Compound; Space group; Case; measured; Method; Result
In3P2As; P3m1; -; -; PET-OMAD-S (machine-learned potential); ΔE_f -0.20 eV per atom
BN; F-43m; -; volume 5.91 Å³/atom (diffraction); DFT-LDA; cell volume per atom 5.7 Å3/atom
MnNi6Al; P4/mmm; -; -; revPBE; "density of states N(E) averaged over approximately E_F ± 0.2 eV 0.849 states/eV per atom; spin polarisation of the electronic states near the Fermi level -26.21 %; largest atomic spin magnetic moment 3.204 μ_B"
TaNb2AsO10; Pm, #6; uniaxial strain ε = -2% along [010]; -; r²SCAN; "cell length a 3.920 Å; unit-cell edge length b 3.691 Å; c-axis lattice parameter 12.75 Å; mass per unit volume 5.414 g/cm^3; mean nearest-neighbour (NN) spacing 1.823 Å; distance from arsenic to the closest atom in its first coordination shell 1.656 Å"
MgCdZn2Te4; Cm, #8; -; -; SevenNet-0 (machine-learned potential); "modulus of rigidity (Hill average) 12.43 GPa; E_VRH 33.65 GPa; VRH Poisson's ratio 0.354; polycrystalline longitudinal elastic wave velocity v_l 3.318 km/s; polycrystalline shear wave velocity 1.578 km/s; elastic Debye temperature θ_D 165.9 K"
KScBiTaO6; P4mm, #99; -; -; GGA-PBE; "mass per unit volume 5.844 g/cm^3; mean nearest-neighbour (NN) spacing 2.154 Å; cell length a 4.003 Å; c-axis lattice parameter 10.11 Å; mean distance between the scandium site and the 12 closest atoms 2.668 Å"
HfWCSi; R3m, #160; -0.8% (0001) biaxial strain; -; r²SCAN; lattice strain Δd/d_0 of the (0001) planes 0.927 %
CaCl2; P42/mnm; at 3 GPa; -; GGA-PBEsol; directionally averaged hole effective mass (harmonic mean) 1.921 m0